Calculated properties

ordered Li3OCl0.5Br0.5 (P4/mmm); HSE06@PBE; calculated band gap 6.17 eV
Sn2SeTe (Pmn21); rev-vdW-DF2; calculated lowest direct band-gap energy E_dir 0.586 eV
AlGeSiO6 (P2), +1.6% equibiaxial strain in (001); DFT (LDA); longest Ge–neighbour distance in the first coordination sphere 1.752 angstrom; strain along the (001) plane normal -2.355 %
ordered KCd0.5Zn0.5Sb (P-6m2); DFT-PBEsol; incompressibility 25 GPa
AlB7N8 (Imm2); optB88-vdW (remark: doubtful: it includes the strain energy of another functional's geometry); E_form -1.18 eV per atom
Ca2FeMoO6 (P2_1/c), +3% equibiaxial strain in (010); DFT-PBEsol (remark: doubtful); average volume per atom 11.0 Å^3/atom; vs experiment: unstrained Ca2FeMoO6 (P21/c): volume = 11.52 Å³/atom (diffraction)
GaAl4BN6 (Cm); PET-OMat-S (machine-learned potential); average volume per atom 10.0 Å^3/atom
BiRuO3 (R3c); SevenNet-0 (machine-learned potential) (remark: doubtful: it relaxed to a cell whose proportions differ from the given one's by over 8%); incompressibility 116 GPa
RuPdGe2 (Pmn2_1), +0.75% equibiaxial strain in (100); DFT-r2SCAN; lattice parameter a 3.208 angstrom; unit-cell edge length b 5.796 angstrom; c lattice constant 6.626 angstrom; density 9.509 g/cm3; mean nearest-neighbour (NN) spacing 2.483 angstrom; shortest Pd nearest-neighbour distance 2.460 angstrom
cristobalite-like BPO4; MACE-MPA-0+D3(BJ) (machine-learned potential) (remark: without LO-TO splitting); highest Γ-point phonon frequency 1082 cm⁻¹
Si2C3 (I-4m2); DFT-PBEsol; min. optical phonon freq. at Γ (imag. as negative) 223.4 cm⁻¹
SrPbSnTiO6 (I-4), +0.75% equibiaxial strain in (100); DFT (LDA); c lattice constant 8.031 angstrom; density 7.507 g/cm3; mean nearest-neighbour (NN) spacing 2.080 angstrom; shortest O nearest-neighbour distance 1.941 angstrom; longest O–neighbour distance in the first coordination sphere 2.056 angstrom; strain along the (100) plane normal -0.636 %